Simulation summary

Hf2SnSe6 (P-31m)
functional: HSE06+D3
unit-cell edge length a: 6.530 Å
cell length c: 6.401 Å
density: 6.670 g/cm^3
average distance from each atom to its closest neighbor: 2.673 Å
mean interlayer distance: 6.401 Å

SnHgAg$_{2}$S$_{2}$Te$_{2}$ (Fmm2, No. 42)
functional: PBEsol
volume: 28.2 Å3/atom

Ni$_{6}$PdPt$_{2}$ (1 0 0) (P4$_{2}$/mnm, No. 136), 3.8 Å thick film
functional: PBEsol+DMFT
largest screened d-shell local moment in the paramagnetic phase: 0.844 μB
maximum instantaneous local moment of a d shell: 1.054 μB
quasi-particle mass in units of the bare band mass: 3.219

SrB$_{2}$PbS$_{6}$ (P-1, No. 2)
functional: PBEsol
unit-cell edge length a: 6.165 Å
cell parameter along the b axis: 6.176 Å
cell length c: 7.939 Å
density: 3.605 g/cm^3
average distance from each atom to its closest neighbor: 2.006 Å
Pb–neighbour distance averaged over the 6 closest atoms: 2.707 Å

Pd$_{2}$Pt$_{5}$Mg (C2/m, No. 12), In dopant on a Pd site ($\mathrm{In_{Pd}}$), sublattice concentration 1/8
functional: HSE06
near-Fermi-level density of states (DOS, window half-width ≈ 0.4 eV): 0.603 states/eV per atom

enargite-type copper selenophosphate
functional: vdW-DF2
remark: doubtful
calculated width of the largest electronic gap close to E$_{F}$: 0.395 eV
experiment: band gap = 1.35 eV (optical band gap)

ordered Rb$_{0.4}$Na$_{0.6}$Br (0 1 0) (C2/m, No. 12), 8.9 Å thick film
functional: HSE06
calculated direct gap E$_{g}$,dir: 4.601 eV

AlNb$_{2}$HfC$_{2}$ (P6$_{3}$/mmc, No. 194), Cr dopant on a Nb site ($\mathrm{Cr_{Nb}}$), 25% Cr-doped
functional: rVV10
remark: doubtful: the run may have ended in a false, metastable or unconverged electronic or spin state
near-Fermi-level density of states (DOS, window half-width ≈ 0.4 eV): 0.492 states/eV per atom
total spin magnetic moment of the cell: 0.000 μB
highest spin magnetic moment among all atomic sites: 0.000 μB

potassium hexafluoroplatinate(V) (R-3m, No. 166), (11-20) facet, 11.4 Å thick film
functional: HSE06
remark: doubtful: the cells may be in different spin or electronic states, so their differences needn't come from the stated change
near-Fermi-level density of states (DOS, window half-width ≈ 0.2 eV): 0.453 states/eV per atom

AgAuCa$_{4}$N$_{2}$ (0 1 0) (Amm2, No. 38), 7.0 Å thick film
functional: HISS
valence band maximum below the vacuum level: 3.23 eV

Sn$_{2}$AgPd (11-20) (P-3m1, No. 164), 10.4 Å thick film
functional: HSE06
remark: doubtful: it includes the strain energy of another functional's geometry
surface energy: 0.83 J/m2

rubidium iodate (1 0 0) (Pmn2$_{1}$, No. 31), 12.6 Å thick film
functional: HISS+SOC
valence band maximum below the vacuum level: 7.21 eV